Simulation summary

Within PBEsol, Ti3Nb2Mn6Al (space group P-3m1) is found to have a volume of 13 Å³ per atom.
Cr1 Pa2 Si2 (space group C2/m) was studied in r²SCAN, where its density equals 9.74 g/cm³, its energy above competing phases equals -24 meV/atom, its cohesive energy equals 5.55 eV/atom and its states at Fermi level equals 0.96 per eV per atom.
Nb2 O5 Sr1 (space group P4/mmm) was studied in r²SCAN, where its net moment equals 0.0 μB per atom.
The (11-20) facet of Mn2 Nb1 (space group P6_3/mmc) was studied in r²SCAN, where its surface energy equals 2.2 J/m².
Within r²SCAN, Cu1 Ga1 Ti6 (space group Pmna) is found to have an energy of formation of -0.2 eV per atom.
Co2 Fe1 Ge1 (space group Cmcm) was studied in r²SCAN, where its density equals 8.75 g/cm³, its energy above competing phases equals 44 meV/atom, its cohesive energy equals 4.66 eV/atom and its states at Fermi level equals 0.19 per eV per atom.
C8 Fe1 Ti5 V2 (space group I4/mmm) was studied in r²SCAN, where its volume equals 10 Å³ per atom.
La2 O5 Sb1 (space group P-1) was studied in r²SCAN+rVV10, where its density equals 6.88 g/cm³, its energy above competing phases equals 68 meV/atom and its cohesive energy equals 6.18 eV/atom.
Within r²SCAN+rVV10, the (0001) facet of As2 Ba1 Sn2 (space group R-3m) is found to have an ionization potential of 4.1 eV.
Mn4 Ta1 Zr1 (space group R3m) was studied in r²SCAN, where its volume equals 15 Å³ per atom.
Within r²SCAN, Fe5 Si3 (space group Pbam) is found to have a volume of 11 Å³ per atom. When Fe5 Si3 (P63/mcm) is measured, the volume is 11.58 Å³/atom (diffraction).
Within r²SCAN, Fe1 Ge1 Hf1 (space group P-62m) is found to have a shear modulus of 85 GPa and a Young's modulus of 213 GPa.
molybdenum tetrasulfide (MoS4) (space group P1) was studied in r²SCAN+rVV10, where its net moment equals 0.0 μB per atom.
Ba2 La1 Nb5 O15 (space group P4/mbm) was studied in r²SCAN, where its net moment equals 0.0 μB per atom.
ZrTi2C (space group R-3m) was studied in r²SCAN, where its density equals 5.28 g/cm³, its energy above competing phases equals 30 meV/atom, its cohesive energy equals 6.20 eV/atom and its states at Fermi level equals 0.56 per eV per atom.
Ga1 Mn2 (space group I4/mmm) was studied in PBEsol+DMFT at 600 K with a fixed double counting, where its magnetic ions' share of the states at the poorer edge of the gap by DMFT, taken as 0 if there is no gap or a wide band sets it equals 0.00 %.